{"formula": "ZnMgO2", "sg": "R-3m", "case": "ε_biax = -1.5% in the (0001) plane", "xc": "GW (G0W0 from PBEsol)", "calculated smallest direct gap [eV]": 5.104, "observed": "ZnMgO2 (alloy, P63mc): band gap 4.5 eV (film)"}